Computed values

LDA predicts that YPb2SbO6 in C2/m has a volume of 13.8 A^3/atom. Experiment gives YPb2SbO6 (C2/c) a volume of 14.33 Å³/atom (300 K, diffraction).

MS-B86bl predicts that HfV2C2 in Immm has a volume of 12.1 A^3/atom.

LDA gives rhombohedral GaAg in R$\bar{3}$m a volume of 16.2 A^3/atom. Experimentally, GaAg (Pm-3m) has a volume of 15.94 Å³/atom (diffraction).

r²SCAN predicts that monoclinic Ga$_{3}$Cd$_{3}$Sb$_{3}$SeS$_{2}$ in Cm has a volume of 27.7 A^3/atom.

vdW-DF2 predicts that tetragonal ZnCN$_{2}$ in I$\bar{4}$2d (-1.5% uniaxial strain along [110]) has a volume of 14.0 A^3/atom. In the lab, unstrained ZnCN2 (I-42d) shows a volume of 13.16 Å³/atom (293 K, diffraction).

PET-MAD-S 1.6 (machine-learned potential) predicts that rhombohedral Sn$_{2}$SrAs$_{2}$ in R$\bar{3}$m has a volume of 28.2 A^3/atom. Experiment gives it a volume of 27.27 Å³/atom (diffraction).

r2SCAN+rVV10 gives hexagonal Fe$_{3}$SnGe$_{2}$ in P6/mmm a volume of 15.5 A^3/atom.

GGA-PBEsol gives trigonal ZnBaPH in P3m1 a volume of 18.7 A^3/atom.

GGA-PBEsol gives BaCaAu2As2 in C2/m a volume of 23.9 A^3/atom.

GGA-PBEsol gives gamma-AlTi a volume of 15.8 A^3/atom.

PET-MAD-S 1.6 (machine-learned potential) predicts that zinc-blende MgSe in F-43m has a volume of 26.4 A^3/atom.

r²SCAN gives tetragonal Al$_{2}$GaN$_{3}$ in I$\bar{4}$m2 (+0.8% uniaxial strain along [100]) a volume of 10.8 A^3/atom.

BLYP predicts that trigonal PbTlYI$_{6}$ in P312 has a volume of 52.3 A^3/atom.

GGA-PBEsol predicts that triclinic AgTeO in P1 (-3% biaxial strain in the (001) plane) has a volume of 19.0 A^3/atom.

vdW-DF-cx predicts that cubic Ta$_{2}$Ca$_{2}$O$_{7}$ in Fd$\bar{3}$m has a volume of 12.9 A^3/atom. Measurements on it find a volume of 12.67 Å³/atom (diffraction).

MACE-MPA-0 (machine-learned potential) gives tetragonal SnInNi in I4/mmm a volume of 20.1 A^3/atom.

PET-OMat-S (machine-learned potential) predicts that tetragonal IrLaGe in I4$_{1}$md has a volume of 23.1 A^3/atom.

HSE gives orthorhombic WS$_{3}$ in Imma a volume of 19.1 A^3/atom.

WC gives trigonal Al$_{10}$NbW in P312 a volume of 15.6 A^3/atom.

r²SCAN predicts that hexagonal Sr$_{3}$K$_{3}$P$_{2}$Sb in P$\bar{6}$2m has a volume of 33.0 A^3/atom.

PET-OMat-S (machine-learned potential) predicts that orthorhombic Al$_{3}$La in Pmmn has a volume of 22.2 A^3/atom.

r²SCAN gives InPbSb in P3m1 a volume of 31.1 A^3/atom.

SevenNet-0+D3(BJ) (machine-learned potential) gives AgSbS2 in Pnma a volume of 22.5 A^3/atom. Experimentally, AgSbS2 (C2/c) has a volume of 23.17 Å³/atom (diffraction).

r²SCAN predicts that orthorhombic AuCs$_{3}$I$_{2}$ in Immm has a volume of 55.6 A^3/atom.

r²SCAN gives tetragonal Pd$_{2}$VTa in P4mm a volume of 15.3 A^3/atom.

LDA gives In2GaP3 in I-4m2 a volume of 23.0 A^3/atom.

HISS predicts that tetragonal Al$_{2}$AgNaS$_{4}$ in I$\bar{4}$ has a volume of 21.9 A^3/atom.

rVV10 gives monoclinic TlCl$_{2}$Br in Cm (at 4.5 GPa) a volume of 25.3 A^3/atom.

HSE predicts that rhombohedral AlPt$_{2}$La in R$\bar{3}$m has a volume of 20.8 A^3/atom.

GGA-PBEsol predicts that Pd6Ag3AuSn2 in Cm has a volume of 16.1 A^3/atom.

r²SCAN gives tetragonal Al$_{3}$Co$_{4}$Ge in P4/mmm (-2% biaxial strain in the (001) plane) a volume of 11.2 A^3/atom.

GGA-PBEsol gives tetragonal PtV$_{8}$ in I4/mmm a volume of 13.1 A^3/atom.